Simulation summary

[PBEsol] Mg4SeTe3 (P-4m2), As substituting for Se, 1 in 4: calculated largest energy gap near the Fermi level = 1.600 eV, calculated electronic gap between occupied and empty levels = 0.297 eV
[PBE0@PBE] GaAlO3 (R-3), neutral Al interstitial, 40-atom cell: calculated largest energy gap near the Fermi level = 3.232 eV, calculated electronic gap between occupied and empty levels = 1.421 eV, total spin moment per cell = 1 μ_B, largest local magnetic moment (spin contribution) = 0.185 μ_B; vs expt.: GaAlO3 (alloy, R-3c): band gap = 6.45 eV (film, XPS energy-loss onset)
[r2SCAN+D3(BJ)] Cd3Zn2S3Se2 (Cm), v_Cd^0 center (site 1 of 3), supercell of 30 atoms (remark: doubtful: the moment doesn't fit the electron count, so bands are partly filled on this k-mesh): calculated largest energy gap near the Fermi level = 1.353 eV, calculated electronic gap between occupied and empty levels = 0.000 eV
[PBE] AlTaO4 (I41md), v_O^0 center (next to 2 Al and 1 Ta), supercell of 36 atoms (remark: doubtful: the moment doesn't fit the electron count, so bands are partly filled on this k-mesh): calculated largest energy gap near the Fermi level = 2.216 eV, calculated electronic gap between occupied and empty levels = 0.000 eV
[LDA] inverse perovskite LiBaF3: calculated largest energy gap near the Fermi level = 6.562 eV, calculated electronic gap between occupied and empty levels = 6.562 eV; vs expt.: optical gap = 10.08 eV (single crystal, VUV absorption edge)
[PBE+D3(BJ)] HfSn2S5Se (P3m1), neutral S-on-Se antisite, 36-atom cell: calculated largest energy gap near the Fermi level = 0.811 eV, calculated electronic gap between occupied and empty levels = 0.811 eV
[revTPSS] 2H-MoS2: calculated largest energy gap near the Fermi level = 0.772 eV, calculated electronic gap between occupied and empty levels = 0.772 eV
[PBE] GeBi2Sb2Te7 (P3m1): calculated largest energy gap near the Fermi level = 0.253 eV, calculated electronic gap between occupied and empty levels = 0.253 eV